How well do first-principles methods describe AgC2N3 (Pnma)?

Volume
- calculated, PET-OMat-S+D3(BJ) (machine-learned potential): 14.6 Å³/atom
- calculated, DFT (PBEsol): 15.14 Å³/atom
- calculated, PET-MAD-S 1.6 (machine-learned potential): 14.6 Å³/atom
- calculated, r2SCAN+rVV10+SOC: 13.72 Å³/atom
- calculated, r2SCAN meta-GGA: 14.55 Å³/atom
- calculated, r2SCAN+rVV10: 13.72 Å³/atom
- experiment: 14.53 Å³/atom (diffraction)